Relaxed structures from a DFT study of Pt on Cd's site in CdS (F-43m)

They can include metastable forms and reference structures, such as a clean host or a free molecule. Learned potentials proposed many of the starting structures, and made any amorphous part.

A periodic cell (Cd63PtS64, atomic moments summing to 1.5 μB), relaxed in r2SCAN:
128
Lattice="-11.755 0 11.755 0 11.755 11.755 -11.755 11.755 0" pbc="T T T"
Cd -2.885 0.018 2.887
Cd -2.912 5.825 2.913
Cd -5.857 8.781 2.938
Cd -11.757 8.908 2.873
Cd -11.716 14.636 2.924
Cd -8.749 11.696 3.007
S -4.402 4.392 4.405
S -7.341 7.33 4.414
S -10.275 10.263 4.438
S -13.209 13.214 4.416
Cd -5.877 -0.001 5.877
Cd -5.875 5.858 5.879
Cd -14.687 8.832 5.868
Cd -8.815 8.781 5.899
Cd -2.936 8.783 5.859
Cd -5.878 11.737 5.877
Cd -11.744 11.752 5.888
Cd -14.683 14.693 5.88
Cd -8.812 14.701 5.887
S -4.409 7.331 7.345
S -7.349 4.391 7.352
S -10.289 7.312 7.37
S -13.219 10.281 7.357
S -7.346 10.267 7.351
S -16.161 13.222 7.35
S -10.279 13.225 7.354
S -13.219 16.168 7.353
Cd -3.005 11.702 8.748
Cd -8.84 5.826 8.843
Cd -17.643 8.832 8.823
Cd -11.754 8.807 8.821
Cd -5.894 8.783 8.819
Cd -8.815 11.749 8.816
Cd -14.69 11.757 8.82
Cd -17.631 14.693 8.827
Cd -11.752 14.698 8.82
Cd -14.681 17.648 8.829
Cd -8.869 0.019 8.868
S -10.304 4.336 10.305
S -13.218 7.327 10.291
S -7.366 7.314 10.291
S -16.154 10.282 10.291
S -10.285 10.279 10.287
S -4.432 10.267 10.278
S -19.095 13.214 10.301
S -13.221 13.224 10.289
S -7.351 13.225 10.28
S -16.157 16.168 10.291
S -10.287 16.169 10.289
S -13.216 19.127 10.294
Cd -5.885 11.752 11.745
Cd -2.924 14.638 11.713
Pt -11.756 0.298 11.754
Cd -11.755 5.848 11.755
Cd -14.688 8.807 11.755
Cd -8.82 8.808 11.754
Cd -20.639 8.909 11.752
Cd -2.87 8.909 11.759
Cd -17.623 11.752 11.765
Cd -11.755 11.754 11.755
Cd -20.589 14.634 11.795
Cd -14.689 14.698 11.758
Cd -8.819 14.698 11.752
Cd -17.616 17.647 11.77
Cd -11.754 17.65 11.755
S -13.072 22.228 13.076
S -13.204 4.336 13.205
S -16.14 7.312 13.22
S -10.291 7.328 13.219
S -19.073 10.264 13.234
S -13.223 10.279 13.224
S -7.354 10.282 13.219
S -16.156 13.225 13.23
S -10.287 13.224 13.222
S -4.412 13.215 13.21
S -19.109 16.152 13.222
S -13.221 16.169 13.222
S -7.35 16.168 13.22
S -10.291 19.126 13.218
S -16.122 19.154 13.204
S -22.003 13.074 13.265
Cd -11.755 8.808 14.688
Cd -5.868 8.832 14.687
Cd -14.694 11.749 14.694
Cd -8.819 11.758 14.69
Cd -17.623 14.701 14.697
Cd -11.757 14.698 14.69
Cd -5.878 14.693 14.683
Cd -20.566 17.637 14.698
Cd -8.826 17.648 14.683
Cd -14.682 17.662 14.681
S -13.219 7.313 16.142
S -13.205 19.153 16.122
S -16.13 22.067 16.131
S -16.16 10.267 16.163
S -10.29 10.282 16.154
S -19.081 13.236 16.184
S -13.229 13.225 16.157
S -7.347 13.223 16.161
S -22.042 16.153 16.157
S -16.155 16.189 16.152
S -10.289 16.168 16.158
S -19.1 19.119 16.164
Cd -8.823 8.831 17.641
Cd -11.764 11.753 17.622
Cd -14.699 14.703 17.62
Cd -8.825 14.694 17.63
Cd -23.495 17.648 17.649
Cd -17.633 17.646 17.632
Cd -11.769 17.649 17.615
S -13.231 10.267 19.076
S -16.185 13.238 19.079
S -10.299 13.215 19.095
S -19.112 16.189 19.111
S -13.223 16.156 19.105
S -16.166 19.12 19.1
S -22.06 19.154 19.143
S -19.134 22.067 19.134
Cd -11.752 8.909 20.638
Cd -11.794 14.641 20.582
Cd -17.644 14.702 20.566
Cd -14.7 17.639 20.565
Cd -20.584 17.662 20.583
S -13.262 13.082 21.998
S -16.158 16.155 22.042
S -19.143 19.154 22.06
S -22.19 22.228 22.191
Cd -17.649 17.649 23.495

A periodic cell (Cd63PtS64, charge -1, atomic moments summing to 0.8 μB), relaxed in r2SCAN:
128
Lattice="-11.755 0 11.755 0 11.755 11.755 -11.755 11.755 0" pbc="T T T"
Cd -2.907 2.894 0.038
Cd -11.77 8.978 2.804
Cd -2.884 0.033 2.883
Cd -0.041 2.896 2.912
Cd -5.876 8.801 2.935
Cd -5.908 2.965 2.954
Cd -2.951 5.883 2.95
Cd -8.754 11.664 2.982
S -4.426 4.42 4.426
S -7.356 7.346 4.417
S -10.291 10.267 4.444
S -13.253 13.242 4.456
Cd -14.676 8.831 5.843
Cd -5.861 0.007 5.86
Cd -2.957 2.965 5.909
Cd -5.899 5.883 5.898
Cd -8.832 8.794 5.901
Cd -2.935 8.802 5.876
Cd -5.877 11.748 5.877
Cd -11.757 11.772 5.879
S -7.363 4.404 7.363
S -10.297 7.317 7.369
S -4.417 7.346 7.355
S -13.224 10.287 7.351
S -7.351 10.277 7.351
S -16.177 13.233 7.365
S -10.28 13.236 7.35
S -13.23 16.188 7.366
Cd -11.761 8.814 8.817
Cd -5.901 8.794 8.832
Cd -2.98 11.667 8.754
Cd -14.698 11.759 8.816
Cd -8.815 11.761 8.814
Cd -17.651 14.698 8.845
Cd -11.752 14.711 8.817
Cd -8.858 5.827 8.857
Cd -14.682 17.674 8.851
S -10.315 4.341 10.316
S -13.224 7.335 10.284
S -7.369 7.317 10.297
S -16.16 10.279 10.282
S -10.285 10.284 10.285
S -4.443 10.269 10.29
S -19.112 13.204 10.281
S -13.222 13.229 10.284
S -7.35 13.237 10.279
S -16.162 16.176 10.294
S -10.281 16.182 10.281
S -13.206 19.149 10.283
Cd -11.748 17.678 11.747
Cd -11.759 5.861 11.758
Cd -14.695 8.81 11.75
Cd -8.818 8.814 11.76
Cd -2.804 8.978 11.767
Cd -17.644 11.752 11.754
Cd -11.756 11.758 11.755
Cd -5.878 11.772 11.755
Cd -20.614 14.601 11.794
Cd -14.692 14.705 11.757
Cd -8.817 14.711 11.751
Cd -17.606 17.661 11.784
Pt -12.018 0.784 12.021
S -13.061 22.349 13.06
S -13.241 4.433 13.242
S -16.163 7.338 13.219
S -10.284 7.336 13.224
S -19.083 10.239 13.203
S -13.222 10.279 13.223
S -7.35 10.288 13.223
S -16.158 13.221 13.22
S -10.284 13.229 13.221
S -19.104 16.15 13.203
S -13.213 16.177 13.213
S -7.366 16.188 13.229
S -16.092 19.176 13.178
S -10.284 19.15 13.205
S -4.454 13.243 13.251
S -22.001 13.154 13.36
Cd -11.751 8.81 14.695
Cd -5.844 8.83 14.675
Cd -14.696 11.752 14.695
Cd -8.816 11.759 14.697
Cd -17.626 14.705 14.687
Cd -11.757 14.705 14.691
Cd -20.568 17.613 14.693
Cd -14.673 17.68 14.671
Cd -8.851 17.675 14.679
S -22.056 16.152 16.15
S -16.137 16.185 16.136
S -19.08 19.103 16.133
S -13.18 19.177 16.091
S -16.129 22.071 16.129
S -13.219 7.338 16.163
S -16.162 10.272 16.162
S -10.281 10.28 16.16
S -19.08 13.224 16.164
S -13.219 13.221 16.158
S -7.363 13.233 16.175
S -10.293 16.177 16.16
Cd -11.753 11.752 17.643
Cd -20.571 14.7 17.611
Cd -14.687 14.706 17.624
Cd -8.844 14.698 17.648
Cd -23.495 17.631 17.634
Cd -17.619 17.64 17.619
Cd -11.784 17.663 17.603
Cd -20.55 20.568 17.624
S -13.202 10.239 19.083
S -16.163 13.224 19.079
S -10.278 13.205 19.11
S -19.084 16.158 19.084
S -13.202 16.151 19.102
S -22.023 19.101 19.087
S -16.133 19.103 19.08
S -19.08 22.044 19.08
Cd -17.625 20.568 20.55
Cd -11.792 14.604 20.609
Cd -17.611 14.7 20.571
Cd -20.554 17.64 20.553
Cd -14.694 17.613 20.567
Cd -23.402 20.634 20.622
Cd -20.613 23.428 20.612
S -13.353 13.154 22
S -19.086 19.1 22.024
S -16.148 16.151 22.056
S -22.108 22.135 22.108
Cd -20.622 20.633 23.401
Cd -17.633 17.63 23.494

A periodic cell (Cd63PtS64, charge +1, atomic moments summing to 2.3 μB), relaxed in r2SCAN:
128
Lattice="-11.755 0 11.755 0 11.755 11.755 -11.755 11.755 0" pbc="T T T"
Cd -2.926 2.93 0.026
Cd -8.819 8.824 0.022
Cd -2.935 0.026 2.933
Cd -5.886 2.949 2.942
Cd -0.026 2.93 2.925
Cd -8.814 5.878 2.942
Cd -11.735 8.824 2.936
Cd -8.827 11.739 2.928
S -4.405 4.408 4.406
S -7.35 7.353 4.405
S -10.295 10.295 4.407
S -13.218 13.216 4.408
Cd -8.814 2.948 5.87
Cd -2.942 2.948 5.884
Cd -5.878 5.886 5.877
Cd -14.691 8.82 5.887
Cd -8.813 8.822 5.881
Cd -11.755 11.759 5.902
Cd -8.819 14.694 5.883
S -7.349 4.408 7.349
S -10.293 7.349 7.343
S -7.346 10.296 7.345
S -16.164 13.217 7.345
S -13.216 16.166 7.346
S -4.405 7.353 7.35
S -13.225 10.284 7.351
S -10.284 13.227 7.351
Cd -8.821 0.026 8.82
Cd -11.73 2.93 8.83
Cd -5.87 2.948 8.812
Cd -14.69 5.886 8.82
Cd -8.812 5.892 8.81
Cd -2.942 5.877 8.812
Cd -17.623 8.82 8.819
Cd -11.753 8.824 8.82
Cd -5.884 8.822 8.811
Cd -0.021 8.823 8.818
Cd -2.928 11.738 8.827
Cd -14.689 11.761 8.82
Cd -8.821 11.758 8.82
Cd -11.757 14.695 8.821
Cd -5.884 14.694 8.819
Cd -8.818 17.627 8.818
S -10.292 4.413 10.292
S -7.343 7.348 10.292
S -13.226 7.351 10.284
S -16.159 10.284 10.284
S -10.287 10.287 10.287
S -4.409 10.295 10.294
S -19.1 13.217 10.291
S -13.223 13.224 10.287
S -7.351 13.228 10.285
S -16.163 16.166 10.293
S -10.285 16.162 10.285
S -13.217 19.103 10.292
Cd -8.829 2.93 11.727
Cd -2.937 8.823 11.732
Cd -11.755 5.906 11.754
Cd -14.689 8.824 11.757
Cd -8.821 8.824 11.752
Cd -17.607 11.759 11.755
Cd -11.755 11.759 11.755
Cd -5.903 11.759 11.755
Cd -14.689 14.695 11.752
Cd -8.822 14.695 11.757
Cd -17.637 17.633 11.763
Cd -11.755 17.615 11.754
Pt -11.754 23.487 11.756
S -22.142 13.121 13.122
S -13.133 22.13 13.132
S -13.217 4.413 13.218
S -16.166 7.348 13.218
S -10.283 7.351 13.226
S -19.101 10.295 13.216
S -13.223 10.287 13.223
S -7.351 10.284 13.226
S -16.158 13.227 13.225
S -10.287 13.224 13.223
S -4.41 13.217 13.219
S -19.131 16.133 13.222
S -13.225 16.162 13.225
S -7.347 16.167 13.217
S -16.142 19.122 13.223
S -10.294 19.104 13.217
Cd -14.698 5.892 14.698
Cd -8.82 5.886 14.689
Cd -17.627 8.822 14.697
Cd -11.757 8.824 14.689
Cd -5.888 8.82 14.69
Cd -14.689 11.758 14.689
Cd -8.822 11.761 14.688
Cd -17.626 14.694 14.69
Cd -11.754 14.695 14.688
Cd -14.693 17.626 14.691
S -19.128 13.225 16.137
S -22.042 16.133 16.134
S -13.225 19.122 16.142
S -16.14 22.038 16.14
S -13.217 7.348 16.167
S -16.164 10.296 16.165
S -10.284 10.284 16.159
S -13.225 13.227 16.159
S -7.346 13.217 16.165
S -16.164 16.162 16.164
S -10.294 16.166 16.164
S -19.101 19.097 16.163
Cd -14.697 8.822 17.627
Cd -8.819 8.82 17.622
Cd -17.632 11.772 17.633
Cd -11.755 11.759 17.607
Cd -14.691 14.694 17.626
Cd -23.501 17.633 17.627
Cd -17.633 17.633 17.632
Cd -11.765 17.632 17.637
Cd -17.633 23.505 17.632
S -13.215 10.294 19.102
S -16.136 13.225 19.13
S -10.291 13.217 19.101
S -13.223 16.132 19.132
S -19.1 16.162 19.101
S -22.04 19.122 19.123
S -16.164 19.097 19.102
S -19.124 22.038 19.124
S -16.133 16.133 22.042
S -19.123 19.122 22.041
S -13.121 13.119 22.145
S -22.132 22.13 22.133
Cd -17.628 17.633 23.501

A periodic cell (Cd63PtS64, charge +3, atomic moments summing to 0.7 μB), relaxed in r2SCAN:
128
Lattice="-11.755 0 11.755 0 11.755 11.755 -11.755 11.755 0" pbc="T T T"
Cd -5.907 2.966 2.944
Cd -8.823 5.896 2.932
Cd -2.934 5.859 2.933
Cd -2.993 0.096 2.995
Cd -11.72 8.843 2.957
Cd -5.85 8.785 2.951
Cd -8.752 11.673 3.007
Cd -11.786 14.682 2.97
S -4.404 4.396 4.406
S -7.347 7.339 4.409
S -10.287 10.284 4.443
S -13.211 13.215 4.443
Cd -8.809 2.968 5.845
Cd -2.953 8.786 5.848
Cd -5.878 0.015 5.878
Cd -2.946 2.967 5.91
Cd -5.877 5.872 5.879
Cd -14.689 8.825 5.896
Cd -8.802 8.783 5.911
Cd -11.746 11.749 5.942
Cd -5.878 11.743 5.878
Cd -8.816 14.691 5.9
S -7.35 4.396 7.352
S -10.294 7.323 7.361
S -4.406 7.34 7.35
S -13.225 10.273 7.365
S -7.347 10.283 7.352
S -16.16 13.217 7.353
S -10.28 13.232 7.365
S -13.214 16.179 7.361
Cd -8.764 0.095 8.76
Cd -5.85 2.964 8.813
Cd -14.693 5.886 8.818
Cd -8.821 5.858 8.824
Cd -2.933 5.894 8.825
Cd -17.617 8.825 8.821
Cd -11.749 8.811 8.832
Cd -5.903 8.787 8.807
Cd -8.823 11.747 8.826
Cd -3.002 11.68 8.751
Cd -14.682 11.76 8.83
Cd -11.758 14.696 8.831
Cd -5.898 14.692 8.816
Cd -8.825 17.635 8.824
S -10.306 4.354 10.306
S -13.223 7.331 10.288
S -7.357 7.325 10.296
S -16.148 10.273 10.286
S -10.288 10.28 10.289
S -4.433 10.288 10.289
S -19.074 13.213 10.301
S -13.221 13.226 10.29
S -7.361 13.232 10.281
S -16.152 16.177 10.298
S -10.286 16.172 10.288
S -13.203 19.146 10.308
Cd -2.951 8.845 11.723
Cd -5.937 11.75 11.748
Cd -20.549 14.678 11.729
Pt -11.754 0.008 11.758
Cd -11.756 5.887 11.755
Cd -20.561 8.845 11.787
Cd -14.68 8.811 11.76
Cd -8.831 8.812 11.75
Cd -17.573 11.748 11.764
Cd -11.755 11.756 11.755
Cd -14.681 14.695 11.754
Cd -8.829 14.696 11.758
Cd -2.965 14.682 11.78
Cd -17.629 17.637 11.763
Cd -11.754 17.618 11.756
S -22.134 13.004 13.137
S -13.118 22.254 13.126
S -13.205 4.355 13.205
S -16.152 7.324 13.216
S -10.288 7.331 13.223
S -19.075 10.284 13.223
S -13.222 10.28 13.222
S -7.362 10.274 13.225
S -16.149 13.231 13.23
S -10.289 13.226 13.221
S -4.437 13.216 13.211
S -19.123 16.132 13.227
S -13.224 16.172 13.223
S -7.359 16.178 13.214
S -16.135 19.14 13.222
S -10.306 19.146 13.205
Cd -8.819 5.885 14.692
Cd -11.761 8.811 14.678
Cd -5.895 8.826 14.689
Cd -14.687 11.747 14.685
Cd -8.828 11.761 14.681
Cd -17.613 14.69 14.695
Cd -11.752 14.697 14.68
Cd -14.686 17.635 14.687
S -10.285 10.273 16.146
S -13.23 13.232 16.146
S -22.038 16.133 16.146
S -13.223 19.14 16.136
S -13.216 7.324 16.152
S -16.161 10.283 16.16
S -19.108 13.232 16.159
S -7.35 13.218 16.159
S -16.161 16.175 16.158
S -10.296 16.179 16.15
S -19.103 19.101 16.162
S -16.15 22.041 16.15
Cd -8.822 8.825 17.615
Cd -11.763 11.75 17.568
Cd -14.695 14.692 17.61
Cd -23.505 17.638 17.638
Cd -17.633 17.637 17.632
Cd -11.762 17.639 17.628
S -13.223 10.287 19.072
S -16.159 13.233 19.106
S -10.3 13.216 19.069
S -13.229 16.135 19.119
S -19.106 16.176 19.106
S -22.044 19.14 19.13
S -16.164 19.101 19.103
S -19.117 22.041 19.115
Cd -11.728 14.684 20.54
Cd -11.792 8.843 20.554
S -16.145 16.134 22.037
S -19.132 19.141 22.044
S -13.131 13.011 22.132
S -22.146 22.253 22.143
Cd -17.638 17.639 23.502

A periodic cell (Cd26PtS27, charge -1, atomic moments summing to 0.8 μB), relaxed in r2SCAN:
54
Lattice="-8.8163 0 8.8163 0 8.8163 8.8163 -8.8163 8.8163 0" pbc="T T T"
Cd -2.95 5.889 2.941
S -4.409 4.387 4.408
S -7.336 7.333 4.393
S -10.275 10.268 4.384
Cd -5.869 5.889 5.873
Cd -8.808 8.809 5.858
Cd -11.777 11.706 5.862
Cd -8.819 14.715 5.928
S -7.339 4.406 7.341
S -10.286 7.347 7.349
S -4.384 7.336 7.338
S -7.337 10.27 7.339
S -10.302 13.169 7.331
S -13.257 10.266 7.36
Pt -8.798 0.093 8.829
Cd -8.817 5.867 8.816
Cd -11.778 8.809 8.825
Cd -5.855 8.809 8.806
Cd -8.818 11.743 8.815
Cd -11.694 14.721 8.819
Cd -5.937 14.719 8.809
Cd -14.721 11.757 8.863
S -10.13 16.202 10.141
S -10.293 4.407 10.292
S -13.248 7.336 10.295
S -7.346 7.347 10.285
S -16.207 10.264 10.257
S -10.296 10.269 10.294
S -4.375 10.267 10.272
S -7.332 13.171 10.3
S -13.208 13.252 10.283
Cd -14.731 8.87 11.724
Cd -17.593 11.764 11.738
Cd -8.819 14.716 11.702
Cd -11.657 17.583 11.659
Cd -8.827 8.809 11.775
Cd -5.86 11.707 11.767
Cd -11.766 11.769 11.764
Cd -14.674 14.721 11.771
S -10.298 7.333 13.24
S -13.221 10.28 13.227
S -7.358 10.269 13.25
S -16.16 13.252 13.241
S -10.286 13.25 13.211
S -13.223 16.229 13.225
Cd -11.713 8.875 14.731
Cd -14.682 11.768 14.685
Cd -8.864 11.757 14.717
Cd -11.774 14.72 14.676
Cd -14.794 17.583 14.786
S -10.226 10.248 16.212
S -13.236 13.25 16.167
S -16.316 16.198 16.304
Cd -11.723 11.752 17.579

A periodic cell (Cd26PtS27, atomic moments summing to 1.5 μB), relaxed in r2SCAN:
54
Lattice="-8.8163 0 8.8163 0 8.8163 8.8163 -8.8163 8.8163 0" pbc="T T T"
Cd -5.906 3.024 2.907
Cd -8.863 5.925 2.947
Cd -5.916 8.816 2.899
Cd -8.809 11.683 2.879
Cd -3.009 0.075 3.005
S -4.405 4.433 4.406
S -7.357 7.355 4.417
S -10.291 10.316 4.441
Cd -5.809 0.082 5.809
Cd -2.906 3.024 5.903
Cd -5.889 5.884 5.886
Cd -8.825 8.83 5.888
Cd -2.9 8.816 5.915
S -10.285 7.336 7.345
S -13.183 10.32 7.34
S -7.351 4.388 7.351
S -4.418 7.355 7.358
S -7.356 10.299 7.356
S -10.259 13.309 7.374
Cd -14.689 5.931 8.769
Cd -8.815 5.875 8.813
Cd -11.74 8.83 8.808
Cd -5.892 8.83 8.822
Cd -14.751 11.683 8.819
Cd -2.879 11.682 8.809
Cd -8.816 11.791 8.815
Pt -8.819 17.335 8.819
Cd -2.948 5.927 8.863
S -16.308 10.109 10.137
S -10.276 4.388 10.277
S -7.345 7.336 10.287
S -13.211 7.356 10.274
S -10.275 10.301 10.277
S -4.443 10.317 10.29
S -13.245 13.182 10.268
S -7.372 13.309 10.258
S -10.331 16.284 10.336
Cd -11.74 5.884 11.741
Cd -8.809 8.831 11.741
Cd -14.707 14.664 11.746
Cd -11.762 11.746 11.762
S -10.272 7.357 13.214
S -13.224 10.251 13.225
S -7.339 10.319 13.187
S -16.182 13.183 13.207
S -10.268 13.182 13.245
S -13.225 16.113 13.226
Cd -8.771 5.929 14.688
Cd -14.688 11.747 14.687
Cd -11.746 14.664 14.705
Cd -8.823 11.683 14.75
S -16.12 16.295 16.116
S -13.205 13.182 16.183
S -10.134 10.107 16.309

A periodic cell (Cd26PtS27, charge +3, net moment 1 μB), relaxed in HSE06:
54
Lattice="-8.8163 0 8.8163 0 8.8163 8.8163 -8.8163 8.8163 0" pbc="T T T"
Cd -3 2.965 0.057
Cd -5.839 5.881 0.063
Cd -5.889 2.983 2.92
Cd -2.934 5.832 2.93
Cd -3.002 0.136 3.006
Cd -0.063 2.966 3.005
Cd -8.748 5.877 2.985
Cd -5.788 8.701 3.032
S -4.406 4.388 4.411
S -7.347 7.34 4.45
S -10.268 10.273 4.45
Cd -5.815 0.135 5.809
Cd -8.755 2.969 5.808
Cd -0.07 5.878 5.833
Cd -3.025 8.707 5.787
Cd -2.926 2.98 5.898
Cd -5.88 5.832 5.889
Cd -11.739 5.896 5.893
Cd -8.807 8.809 5.939
Cd -5.895 11.749 5.896
S -7.364 4.355 7.367
S -10.277 7.321 7.356
S -4.438 7.345 7.353
S -13.191 10.271 7.366
S -7.35 10.298 7.355
S -10.263 13.259 7.37
Pt -8.816 0.036 8.818
Cd -5.821 2.959 8.759
Cd -8.816 5.876 8.816
Cd -2.976 5.881 8.752
Cd -11.699 8.807 8.824
Cd -5.932 8.81 8.809
Cd -8.815 11.749 8.817
S -10.133 16.387 10.147
S -16.261 10.037 10.196
S -10.266 4.356 10.268
S -13.189 7.342 10.283
S -7.354 7.323 10.276
S -10.28 10.297 10.278
S -4.44 10.274 10.269
S -13.218 13.233 10.286
S -7.366 13.26 10.266
Cd -5.894 5.898 11.737
Cd -8.823 8.811 11.694
Cd -11.738 11.749 11.734
S -10.282 7.343 13.186
S -13.224 10.31 13.224
S -7.362 10.275 13.184
S -16.159 13.234 13.233
S -10.292 13.234 13.214
S -13.224 16.168 13.224
S -13.233 13.234 16.159
S -10.186 10.048 16.255
S -16.311 16.387 16.308

A periodic cell (Cd26PtS27, charge +2), relaxed in HSE06:
54
Lattice="-8.8163 0 8.8163 0 8.8163 8.8163 -8.8163 8.8163 0" pbc="T T T"
Cd -5.888 5.943 0.055
Cd -2.909 5.773 2.904
Cd -8.752 5.937 2.942
Cd -2.967 0.128 2.973
Cd -8.817 11.737 2.991
Cd -5.761 8.68 3.065
S -4.405 4.371 4.411
S -7.328 7.311 4.483
S -10.259 10.273 4.455
Cd -5.849 0.127 5.843
Cd -3.051 8.695 5.756
Cd -5.902 5.772 5.918
Cd -11.748 5.898 5.885
Cd -0.066 5.937 5.875
Cd -8.801 8.802 5.931
Cd -11.738 11.787 5.903
Cd -5.898 11.769 5.897
S -4.462 7.321 7.333
S -7.383 4.294 7.386
S -10.273 7.316 7.362
S -13.188 10.27 7.375
S -7.349 10.297 7.354
S -10.263 13.26 7.369
Pt -8.816 0.244 8.82
Cd -8.816 5.853 8.816
Cd -2.93 5.941 8.758
Cd -11.707 8.8 8.83
Cd -5.923 8.803 8.802
Cd -14.654 11.728 8.825
Cd -2.983 11.735 8.806
Cd -8.814 11.758 8.817
S -10.08 16.444 10.099
S -10.247 4.295 10.249
S -13.165 7.315 10.301
S -7.358 7.319 10.271
S -16.148 9.989 10.316
S -10.281 10.297 10.279
S -4.442 10.274 10.26
S -13.199 13.26 10.274
S -7.365 13.261 10.267
Cd -5.887 5.899 11.744
Cd -8.829 8.804 11.701
Cd -11.738 11.768 11.732
Cd -5.893 11.789 11.733
S -10.302 7.318 13.156
S -13.226 10.323 13.223
S -7.371 10.275 13.18
S -10.281 13.262 13.195
S -13.224 16.194 13.224
S -16.171 13.261 13.251
Cd -8.818 11.742 14.637
S -10.295 10.002 16.137
S -13.252 13.262 16.172
S -16.368 16.447 16.353

A periodic cell (Cd26PtS27, charge +1, net moment 3 μB), relaxed in HSE06:
54
Lattice="-8.8163 0 8.8163 0 8.8163 8.8163 -8.8163 8.8163 0" pbc="T T T"
Cd -2.937 2.945 0.037
Cd -5.865 5.876 0.031
Cd -2.947 0.04 2.946
Cd -0.035 2.944 2.937
Cd -5.875 2.954 2.942
Cd -8.789 5.876 2.95
Cd -2.945 5.889 2.946
Cd -5.877 8.798 2.938
S -4.407 4.41 4.409
S -7.352 7.354 4.411
S -10.283 10.28 4.414
Cd -5.87 0.04 5.87
Cd -8.781 2.944 5.881
Cd -2.942 2.954 5.873
Cd -11.75 5.883 5.883
Cd -5.872 5.889 5.87
Cd -0.029 5.876 5.866
Cd -8.818 8.823 5.894
Cd -2.938 8.796 5.879
Cd -5.881 11.754 5.881
S -7.346 4.416 7.349
S -10.286 7.342 7.346
S -13.216 10.28 7.348
S -7.346 10.287 7.349
S -4.412 7.353 7.353
S -10.281 13.222 7.351
Cd -5.878 2.944 8.778
Cd -8.815 5.895 8.816
Cd -2.951 5.876 8.784
Cd -11.738 8.823 8.814
Cd -5.894 8.823 8.818
Cd -8.817 11.753 8.816
Pt -8.814 17.604 8.818
S -16.26 10.188 10.186
S -10.203 16.243 10.201
S -10.283 4.416 10.286
S -7.344 7.342 10.289
S -13.218 7.354 10.282
S -10.284 10.286 10.286
S -4.414 10.281 10.285
S -13.228 13.215 10.278
S -7.35 13.222 10.283
Cd -5.883 5.883 11.749
Cd -8.815 8.824 11.739
Cd -11.752 11.754 11.752
S -10.279 7.353 13.222
S -13.222 10.278 13.226
S -7.348 10.281 13.22
S -16.169 13.215 13.22
S -10.279 13.214 13.231
S -13.223 16.164 13.225
S -13.219 13.215 16.172
S -16.245 16.243 16.248
S -10.185 10.184 16.267

A periodic cell (Cd26PtS27, net moment 2 μB), relaxed in HSE06:
54
Lattice="-8.8163 0 8.8163 0 8.8163 8.8163 -8.8163 8.8163 0" pbc="T T T"
Cd -2.904 0.013 2.905
Cd -2.911 5.807 2.913
Cd -8.821 5.951 2.889
Cd -8.773 11.71 2.941
Cd -5.814 8.752 3.004
S -4.405 4.381 4.411
S -7.337 7.308 4.445
S -10.274 10.273 4.422
Cd -3.001 8.761 5.812
Cd -5.912 0.014 5.911
Cd -5.901 5.807 5.908
Cd -11.761 5.89 5.873
Cd -8.806 8.81 5.891
Cd -11.744 11.762 5.891
S -4.434 7.312 7.341
S -7.345 10.291 7.349
S -7.369 4.323 7.371
S -10.277 7.327 7.357
S -13.213 10.272 7.36
S -10.277 13.237 7.356
Pt -8.817 0.271 8.816
Cd -8.816 5.851 8.816
Cd -14.746 5.952 8.811
Cd -2.884 5.953 8.823
Cd -11.744 8.81 8.826
Cd -5.886 8.811 8.806
Cd -8.813 11.767 8.819
Cd -14.696 11.707 8.861
S -10.146 16.33 10.153
S -10.261 4.323 10.263
S -13.19 7.309 10.295
S -7.354 7.329 10.277
S -16.125 10.136 10.328
S -10.285 10.291 10.286
S -4.415 10.273 10.276
S -7.35 13.238 10.283
S -13.209 13.253 10.265
Cd -8.825 8.811 11.743
Cd -11.75 11.787 11.743
Cd -5.886 11.761 11.744
Cd -5.874 5.89 11.758
S -10.292 7.311 13.193
S -13.225 10.319 13.223
S -7.356 10.275 13.214
S -16.181 13.254 13.241
S -10.272 13.254 13.204
S -13.225 16.192 13.225
Cd -8.811 5.953 14.746
Cd -8.863 11.716 14.686
Cd -14.703 11.787 14.7
S -10.324 10.149 16.121
S -13.243 13.254 16.18
S -16.297 16.33 16.301
Cd -11.759 11.714 17.585

A periodic cell (Cd26PtS27, charge -1, net moment 1 μB), relaxed in HSE06:
54
Lattice="-8.8163 0 8.8163 0 8.8163 8.8163 -8.8163 8.8163 0" pbc="T T T"
Cd -8.832 6.005 2.826
Cd -2.9 0.022 2.902
Cd -2.933 5.837 2.937
Cd -8.835 11.703 2.932
Cd -5.828 8.72 2.97
S -4.42 4.382 4.425
S -7.342 7.303 4.447
S -10.305 10.284 4.454
Cd -2.964 8.725 5.832
Cd -5.918 5.802 5.922
Cd -8.811 8.819 5.878
Cd -11.761 11.77 5.928
S -10.27 7.314 7.338
S -4.441 7.306 7.345
S -13.222 10.248 7.349
S -7.332 10.286 7.335
S -10.263 13.246 7.348
S -7.375 4.311 7.381
Cd -8.817 5.849 8.819
Cd -11.75 8.791 8.813
Cd -5.876 8.82 8.812
Cd -2.922 11.701 8.834
Cd -8.805 11.774 8.808
Cd -11.64 14.821 8.831
Cd -14.703 11.674 8.866
Pt -9.076 0.726 9.084
S -13.164 13.238 10.23
S -10.152 16.424 10.154
S -10.282 4.379 10.288
S -13.2 7.285 10.271
S -7.333 7.315 10.274
S -10.263 10.259 10.268
S -4.447 10.284 10.307
S -7.344 13.248 10.267
S -16.119 10.214 10.41
Cd -11.729 11.768 11.728
Cd -14.657 14.664 11.734
Cd -8.81 8.792 11.753
Cd -5.924 11.771 11.76
S -10.265 7.286 13.205
S -7.341 10.248 13.225
S -13.188 10.256 13.192
S -16.138 13.194 13.194
S -10.229 13.237 13.165
S -13.177 16.142 13.18
Cd -14.658 11.749 14.661
Cd -8.86 11.679 14.699
Cd -17.524 14.721 14.717
Cd -11.733 14.663 14.658
Cd -14.702 17.545 14.705
S -10.396 10.216 16.12
S -13.188 13.192 16.143
S -16.169 16.191 16.173
Cd -14.714 14.72 17.525
